| compound | space group | functional | mean atomic volume [Å^3/atom] | measured |
|---|---|---|---|---|
| S3Sb2 | R-3m, No. 166 | SevenNet-l3i5+D3(BJ) (machine-learned potential) | 23.0 | S3Sb2 (Pnma): volume 24.37 Å³/atom (diffraction) |